First-principles data

1. rhombohedral Pd (R-3m, #166): MACE-MPA-0 (machine-learned potential) mean atomic volume 15.6 Å³/atom; vs experimental value: Pd (Fm-3m): volume 14.71 Å³/atom (diffraction)
2. rock-salt KF: SevenNet-0 (machine-learned potential) mean atomic volume 19.9 Å³/atom; vs experimental value: volume 19.11 Å³/atom (diffraction)